| Compound | Symmetry | System | Theory | Remark | Result | experimental value |
|---|---|---|---|---|---|---|
| NiS | Fm-3m | +4.5% [111] uniaxial strain | PBE | - | net moment 0.00 μB/atom | - |
| YNi2P2C | I4/mmm | - | PBE | - | density of states within about 0.2 eV of the Fermi level 0.509 states/eV per atom; Drude plasma energy (mean over directions) 4.430 eV; Drude plasma energy (in the basal plane) 4.596 eV; Drude plasma energy (along c) 4.079 eV; resistivity times mean free path, ρλ (mean over directions) 11.77 10⁻¹⁶ Ω m²; resistivity times mean free path, ρλ (in the basal plane) 11.53 10⁻¹⁶ Ω m² | - |
| VSnS4 | C2/m | - | LDA | doubtful | energy of formation -0.67 eV/atom | - |
| Be2C | Fm-3m | +1.6% biaxial strain in the (110) plane | PBEsol | - | lowest optical phonon at the zone centre (negative if imaginary) 589.2 cm⁻¹; mean electronic relative permittivity 7.085; long-wavelength refractive index (mean over directions) 2.662 | unstrained Be2C (Fm-3m): refractive index 2.635 |
| CuPt-type GaInAs2 | - | - | PBE | - | volume 26.9 Å³/atom | - |
| alpha-Si3N4 | P31c | -1% uniaxial strain along [0001] | PBEsol | - | volume 10.5 Å³/atom | unstrained Si3N4 (P31c): volume 10.49 Å³/atom (diffraction) |
| Hf3Ti4N7 | Immm | - | PBE | - | longest distance from N to its first shell of neighbours 2.265 Å | - |
| rock-salt ScN | Fm-3m | +1% uniaxial strain along [001] | optB88-vdW | - | density of states within about 0.2 eV of the Fermi level 0.018 states/eV per atom; energy relative to the unstrained cell 1.173 meV/atom; uniaxial stress, positive in tension 3.245 GPa | - |